Computed values

Within a fit to the RPA's screening (on r2SCAN's bands), AlNaS₄Si (space group I4̄) is found to have a screening parameter μ of 1.19 Å⁻¹.
1T-PtS₂ was studied in HSE06 with spin-orbit coupling, where its calculated electronic band gap equals 1.42 eV. Experimentally, it has a band gap of 0.95 eV (layer-type structure).
Mo₂Se₆W (space group P6̄2m) was studied in DD-r2SCANH with spin-orbit coupling, where its calculated electronic band gap equals 1.68 eV.
Within r2SCAN, HfMnSb₂Ti₄ (space group I4/mcm) is found to have a ΔH_f of -0.38 eV/atom.
Within G₀W₀@r2SCAN, BiTe₂Tl (space group R3̄m) (start: r²SCAN) is found to have a min. E_g^dir (G0W0, r2SCAN start) of 0.77 eV and an energy of the minimum direct gap above E_g in r²SCAN-based G₀W₀ of 0.00 eV.
HfNa₂O₃ (space group C2/m) was studied in HSE06, where its calculated minimum direct band gap equals 6.29 eV, its theoretical density equals 6.10 g cm⁻³ and its energy relative to the most stable decomposition products equals -97 meV atom⁻¹.
Within r2SCAN, RbBiF6 (space group P63/mmc) is found to have a net magnetization of 0.00 μB per atom.
Within PBE, GeNdPt (space group Pnma) (remark: 4f moments left out) is found to have a net magnetization of 0.00 μB per atom.
NaMn2N2 (space group I4/mmm) was studied in r2SCAN, where its theoretical density equals 3.93 g cm⁻³, its energy relative to the most stable decomposition products equals 138 meV atom⁻¹, its crystal binding energy relative to isolated atoms equals 3.77 eV/atom and its total density of states (TDOS) at E_F equals 0.63 per eV per atom.
NaPZn (space group P4/nmm) (gap: HSE06, wavelength: 589, thickness: 500) was studied in r2SCAN with independent particles and HSE06's gap, at long wavelengths, where its static refractive index in the independent-particle approximation equals 2.80 and its independent-particle birefringence Δn in the long-wavelength limit equals 0.158.
Within r2SCAN, NaS₄Y (space group P4/nbm) is found to have a ΔH_f of -1.38 eV/atom.
K₃O₂Pt (space group C2/m) was studied in r2SCAN (remark: the magnetic order is undecided), where its maximum local magnetic moment equals 0.40 Bohr magnetons, its μ_0M_s equals 0.09 T and its energetic preference for ferromagnetism over the lowest-lying alternative ordering equals 0.0 meV per magnetic atom.
F₂Mg (space group I4₁/amd) was studied in HSE06, where its calculated minimum direct band gap equals 9.70 eV, its theoretical density equals 2.84 g cm⁻³ and its energy relative to the most stable decomposition products equals 27 meV atom⁻¹. When F2Mg (P42/mnm) is measured, the band gap is 12.0 eV. When F2Mg (sellaite, P42/mnm) is measured, the density is 3.15 g/cm³ (given as specific gravity).
CuNa₄O₄ (space group Cmcm) was studied in r2SCAN+rVV10, where its net magnetization equals 0.00 μB per atom.
Nb9C8S2 (space group R-3m) was studied in PBE, where its theoretical density equals 6.60 g cm⁻³, its energy relative to the most stable decomposition products equals 33 meV atom⁻¹, its crystal binding energy relative to isolated atoms equals 7.57 eV/atom and its total density of states (TDOS) at E_F equals 0.39 per eV per atom.
Li3ScCuGa3 (space group R3m) was studied in r2SCAN, where its ΔH_f equals -0.41 eV/atom.
Within PBE, RbAu (space group P63/mmc) is found to have an average volume per atom of 56.0 Å³/atom. Experiment gives RbAu (Pm-3m) a volume of 34.64 Å³/atom (diffraction).
Within r2SCAN+rVV10, AsKZn (space group P2₁3) is found to have an average volume per atom of 25.6 Å³/atom. Measurements on AsKZn (P63/mmc) find a volume of 26.43 Å³/atom (diffraction).
Within r2SCAN, AlO₄SiTl (space group Pnma) is found to have a net magnetization of 0.00 μB per atom.
Within r2SCAN, PrAgS2 (space group P-421m) (remark: 4f levels left out) is found to have a calculated electronic band gap of 1.59 eV.
AgCrSe₂ (space group R3̄m) was studied in r2SCAN+rVV10, where its maximum local magnetic moment equals 2.99 Bohr magnetons, its μ_0M_s equals 0.00 T and its energetic preference for ferromagnetism over the lowest-lying alternative ordering equals -5 meV per magnetic atom. In experiments on AgCrSe2 (hexagonal delafossite-type, polar R3m), the ordered moment is 2.53 μB (for Cr, 1.5 K, neutron powder diffraction) and the saturation moment per atom is 0.7 μB (single crystal, in a saturating field, pulsed-field magnetization).
Within r2SCAN, CaO₅TiV (space group Pmn2₁) is found to have a ΔH_f of -3.15 eV/atom.
BCoMn (space group Ima2) was studied in r2SCAN, where its ΔH_f equals -0.29 eV/atom.
LiY2C (space group P-3m1) was studied in r2SCAN, where its average volume per atom equals 23.1 Å³/atom.